Computed values

DFT-PBEsol run on Pd(110) slab [Fm-3m, cubic], 9.8-Å-thick slab finished: calculated band gap = 0.00 eV; vs measured: bulk Pd (Fm-3m): band gap = 0 eV (a metal, no gap)
DFT-PBE run on HfTi2N3(110) slab [I4/mmm, tetragonal], 4.4-Å-thick slab finished: mean nearest-neighbour (NN) spacing = 2.089 Å, slab thickness d between the centres of the outermost atoms = 2.323 Å, min. internuclear distance = 2.076 Å
DFT-PBEsol run on inverse Heusler Mn2RuSi(110) slab, 4.0-Å-thick slab (remark: doubtful) finished: mean nearest-neighbour (NN) spacing = 2.443 Å, min. internuclear distance = 2.423 Å
DFT-r2SCAN run on ThPd2Si2 [I4/mmm], Li substituting for Pd, 1 in 10 finished: DOS within ~0.4 eV of E_F = 0.416 states/eV per atom
PW91 run on schiavinatoite (BNbO4), (110) surface, 4.4-Å-thick slab finished: EA = 5.41 eV
DFT-PBEsol run on InGa4(100) slab [P4/nbm, tetragonal], 11.4-Å-thick slab finished: DOS within ~0.2 eV of E_F = 0.421 states/eV per atom
revTPSS run on BiScSeTe2, neutral Se_Te defect (next to 2 Bi and 1 Sc) in a sheet, 20-site supercell (remark: doubtful) finished: ionization potential (IP) = 5.46 eV
DFT (LDA) run on scheelite-type HfGeO4(001) slab, 5.2-Å-thick slab (remark: doubtful: it includes the strain energy of another functional's geometry) finished: surface energy γ = 1.50 J m⁻²
DFT-PBE run on NbP(110) slab [I41md, tetragonal], 10.6-Å-thick slab finished: surface energy γ = 2.17 J m⁻²
vdW-DF-C09 run on Sc2BC2, thin (110)-oriented layer, ca. 9 Å thick, outermost scandium exchanged for gallium finished: E_vac − E_F = 4.98 eV
DFT-PBEsol run on Ag3O4(010) slab [P21/c, monoclinic], 4.6-Å-thick slab finished: DOS within ~0.2 eV of E_F = 0.863 states/eV per atom
SevenNet-0 (machine-learned potential) run on Pb3SSe2(010) slab [Immm, orthorhombic], 6.0-Å-thick slab finished: surface energy γ = 0.10 J m⁻²
DFT-PBEsol run on YIrCoSi2 [I-4m2], (100) surface, 9.9 Å film finished: E_vac − E_F = 4.39 eV
DFT-PBE run on ScGaO3 [C2/m, monoclinic] finished: conduction-band effective mass = 0.45 m_e
DFT-PBE run on Al2O3(11-20) slab [R3m, rhombohedral], 7.6-Å-thick slab finished: surface energy γ = 1.42 J m⁻²; vs measured: Al2O3 (phase not stated): mean surface energy = 0.905 J/m² (polycrystal)
SevenNet-l3i5 (machine-learned potential) run on MoCrB4 [R-3m, rhombohedral] finished: polycrystalline shear modulus in the Voigt-Reuss-Hill approximation = 139.6 GPa, Young's modulus (Voigt–Reuss–Hill average) = 359.8 GPa, elastic modulus C11 = 457.0 GPa, elastic modulus C12 = 184.8 GPa, elastic modulus C13 = 190.4 GPa, elastic modulus C33 = 515.0 GPa
DFT-PBEsol run on orthorhombic CaCl2 [Pnnm] finished: calculated width of the largest electronic gap close to E_F = 5.294 eV, calculated highest occupied to lowest unoccupied eigenvalue gap = 5.294 eV; vs measured: band gap = 10.5 eV (single crystal, XPS and quantum yield)
DFT (LDA) run on Na2Ga3 [I4/mmm, tetragonal] finished: Γ-point frequency of the computational cell's topmost phonon branch = 325.7 1/cm
DFT-r2SCAN run on Si6Ge5Sn [P1, triclinic] finished: calculated width of the largest electronic gap close to E_F = 0.612 eV, calculated highest occupied to lowest unoccupied eigenvalue gap = 0.612 eV
HSE06@PBE run on chalcopyrite AgAlS2 finished: calculated width of the largest electronic gap close to E_F = 3.038 eV, calculated highest occupied to lowest unoccupied eigenvalue gap = 3.038 eV; vs measured: band gap = 3.13 eV (single crystal, room-temperature gap)
r²SCAN+D4 run on BiSbTe3 [P2/m, monoclinic], two-dimensional (2D) nanosheet, 2-layer-thick film finished: conduction-band effective mass = 0.10 m_e
DFT (LDA) run on PtNiSi2 [Pmn21, orthorhombic], Zn_Ni defect, 1-in-8 replacement finished: unit cell dimension a = 3.503 Å, lattice parameter b = 5.311 Å, c lattice constant = 5.753 Å, avg. dopant–NN distance (10 neighbors) = 2.630 Å, change in average atomic volume = 1.577 %
DFT (LDA) run on InGaScAlO6 [R3] (remark: doubtful: it includes the strain energy of another functional's geometry) finished: formation enthalpy = -2.75 eV/atom
vdW-DF-C09 run on SnSi3O8 [Cmmm, orthorhombic], neutral Va_O defect (next to 1 O, 2 Si and 1 Sn), 24-site supercell finished: calculated width of the largest electronic gap close to E_F = 2.792 eV, calculated highest occupied to lowest unoccupied eigenvalue gap = 2.792 eV
DFT-PBE run on C [Fd-3m] finished: unit cell dimension a = 3.568 Å, density ρ = 3.512 g/cm3, mean nearest-neighbour (NN) spacing = 1.545 Å, avg. distance from C to its 4 NNs = 1.545 Å; vs measured: a = 3.567 Å (diamond, natural diamond), density = 3.515 g/cm³ (diamond, 293 K)
DFT-r2SCAN run on C15 CaRh2, neutral Rh_Ca defect, 24-site supercell finished: DOS within ~0.4 eV of E_F = 0.974 states/eV per atom
DFT-r2SCAN run on FeCo4Pd [Cm] (remark: doubtful: it includes the strain energy of another functional's geometry) finished: mixing energy relative to FeCo5 and FePd5 in the Cm structure = 39.25 meV/atom
DFT (LDA) run on Cd2STe(11-20) slab [P3m1, trigonal], 8.6-Å-thick slab finished: ionization potential (IP) = 5.74 eV
DFT-PBEsol run on Hf2CoNiPt2Si4 [Cm, monoclinic] finished: avg. distance from Ni to its 4 NNs = 2.353 Å, avg. distance from Pt to its 4 NNs = 2.342 Å
DFT-PBEsol run on stannite CuZn2GaSe4 [I-42m, tetragonal], neutral Ga_Cu defect, 32-site supercell (remark: doubtful) finished: net magnetic moment of the simulation cell (spin only) = 0.470 μ_B, maximum local spin moment = 0.092 μ_B
PBE+D3(BJ) run on Pt3TeSe5 [P3m1, trigonal], neutral Va_Se defect (site 4 of 5), 36-site supercell finished: mean radial shift ⟨Δr⟩ of the defect's first neighbours (negative if inward) = 0.038 Å, largest displacement of a host atom = 0.235 Å
DFT-r2SCAN run on delta′-NbN(10-10) slab [P63/mmc, hexagonal], 7.7-Å-thick slab finished: DOS within ~0.2 eV of E_F = 0.399 states/eV per atom